1. PbSi5 [Fmm2, no. 42], at 0.5 GPa: DFT (r2SCAN) volume 24.0 Å³/atom
2. C5H10N2O6 [P2_1, no. 4]: CHGNet 0.3.0+D3(BJ) (machine-learned potential) (remark: doubtful: it relaxed to a cell whose proportions differ from the given one's by over 8%) volume 8.6 Å³/atom; vs experimental value: volume 9.01 Å³/atom (80 K, diffraction)
3. SrLi4Ge3 [P4/mmm, no. 123]: DFT (LDA) volume 19.6 Å³/atom
4. zinc telluride (ZnTe) [P6_422, no. 181]: bond-order (force field) (remark: doubtful: it relaxed to a cell whose proportions differ from the given one's by over 8%) volume 24.6 Å³/atom; vs experimental value: ZnTe (F-43m): volume 28.08 Å³/atom (diffraction)
5. Ni2AuZn [I4/mmm], -1.5% biaxial strain in the (001) plane: DFT (PBEsol) volume 12.6 Å³/atom
6. Zr2ZnAl [Pmmm, no. 47]: r²SCAN+D3(BJ)-ATM+SOC volume 18.6 Å³/atom
7. kotulskite (PdTe) [P63/mmc]: HSEsol volume 20.7 Å³/atom; vs experimental value: volume 21.17 Å³/atom (diffraction)
8. Au2GaSb2 [Cmc2_1, no. 36]: DFT (r2SCAN) volume 24.0 Å³/atom